Calculations on Cr3C2N (P-62m) (+1.6% biaxial strain in the (0001) plane) with AM05 (remark: doubtful) yield a volume of 8.1 Å³ per atom.

Calculations on ordered AlP0.75As0.25 (P-4m2, #115) (+2.25% biaxial strain parallel to (001), zero out-of-plane strain) with LDA+SOC (remark: doubtful) yield an electron band mass of 0.34 m0.

With MACE-MPA-0 (machine-learned potential), we obtain for sodium bismuth sulfide (I4_1/amd, #141) (+1.2% [100] uniaxial strain) a volume of 24.2 Å³ per atom.

With DFT (PBEsol), we obtain for YSc2GaN4 (R3m) a computed band gap of 0.48 eV.

Calculations on Zn4SSe3 (Cc) with MACE-MPA-0+D3(BJ) (machine-learned potential) yield a relative energy vs. the Cm ordering with 42% heteroatomic pairs of 0.001 meV atom⁻¹.

With DFT (PBEsol), we obtain for RuNbO4 (Cmmm) (+2.4% biaxial strain in the (100) plane) a unit-cell edge length a of 6.405 angstrom, a unit-cell parameter b of 6.748 angstrom, a unit-cell parameter c of 3.157 angstrom, a density ρ of 6.279 g/cm3, an average nearest-neighbor distance ⟨d_NN⟩ of 2.006 angstrom and a shortest Ru–neighbor distance in the first coordination shell of 1.994 angstrom.

Calculations on Rh3Si2 (P-3m1, #164) with WC yield a computed band gap of 0.00 eV.

With DFT (PBEsol), we obtain for VTi3O8 (Cm, #8) (-1% (001) biaxial strain) a largest local spin magnetic moment μ_spin of 0.605 μ_B, a strain energy of 2.593 meV atom⁻¹ and a mean biaxial stress (tension positive) of -3.440 GPa.

With DFT (PBE), we obtain for ordered GaAs0.625Sb0.375 (Cm, #8) (+1% [001] uniaxial strain) a unit-cell edge length a of 13.88 angstrom, a unit-cell parameter b of 4.185 angstrom, a unit-cell parameter c of 14.67 angstrom, a density ρ of 5.139 g/cm3, an average nearest-neighbor distance ⟨d_NN⟩ of 2.527 angstrom and a shortest As–neighbor distance in the first coordination shell of 2.474 angstrom.

Calculations on Al2GaP3 (P3m1, #156) with DFT (PBEsol) yield a shear modulus (VRH average) of 47.92 GPa, an E_VRH of 121.2 GPa, a single-crystal elastic constant C11 of 159.1 GPa, a single-crystal elastic constant C12 of 54.27 GPa and a single-crystal elastic constant C13 of 44.77 GPa.

With EAM (force field), we obtain for Cu5Ni2 (C2/m, #12) a volume of 11.6 Å³ per atom.

With DFT (PBE), we obtain for PtRb2Si2 (P-3m1, #164) a lowest optical phonon frequency at Γ (imaginary shown as negative) of 13.29 1/cm.

With DFT-LDA, we obtain for WC-type vanadium nitride (+3% strain along the [1-100] axis, no transverse cell relaxation) (remark: without LO-TO splitting) an ω_max(Γ) of 603 1/cm.

With Tersoff (force field), we obtain for 8H-silicon carbide (+1.5% biaxial strain parallel to (0001), zero out-of-plane strain) a strain energy of 8.564 meV atom⁻¹ and a mean biaxial stress (tension positive) of 8.541 GPa.

Calculations on Cd4Zn2S3Se3 (P3m1) with hybrid DFT (HSE06) yield a computed minimum direct band gap of 1.812 eV.

With PBE+D3(BJ), we obtain for a 2D form of AlInCdSe4 (lattice fixed to that of CdInAlS4) (remark: doubtful) an E_vac − E_CBM of 4.02 eV.

With SevenNet-l3i5 (machine-learned potential), we obtain for Zn2SeTe (P3m1) a single-crystal elastic constant C44 of 17.71 GPa, a Hill-averaged Poisson ratio of 0.323, an aggregate compressional wave velocity V_P of 3.815 km/s, a v_t (polycrystal) of 1.952 km/s and an elastic Debye temperature θ_D of 217.8 K.

With HSEsol, we obtain for CaCr4S8 (R-3m) (spins alternating (10-10) planes) a computed band gap of 0.00 eV.

Calculations on Hf2YKO6 (Amm2, #38) (lattice fixed to that of KLaHf2O6) with DFT (PBEsol) yield a m_h* (harmonic average over directions) of 1.559 m0.

With BLYP, we obtain for Ga2InScO6 (R3, #146) a computed band gap of 2.62 eV.

Calculations on Rb4NCl (C2/m, #12) (-1.2% (001) biaxial strain) with DFT (PBEsol) yield a unit-cell edge length a of 14.80 angstrom, a unit-cell parameter b of 4.465 angstrom, a unit-cell parameter c of 8.257 angstrom, a density ρ of 2.416 g/cm3, an average nearest-neighbor distance ⟨d_NN⟩ of 2.883 angstrom and a shortest N–neighbor distance in the first coordination shell of 2.767 angstrom.

With DFT (PBEsol), we obtain for ordered AlP0.25As0.75 (Amm2, #38) a lowest optical phonon frequency at Γ (imaginary shown as negative) of 70.84 1/cm.

Calculations on Pb4SiC3 (P3m1, #156) (external pressure of 6 GPa) with rev-vdW-DF2 yield a volume change of -9.485 %.

Calculations on lead titanate (R3m, #160) with PBE+U yield a volume of 12.9 Å³ per atom. As measured, PbTiO3 (P4mm) has a volume of 12.66 Å³/atom (90 K, diffraction).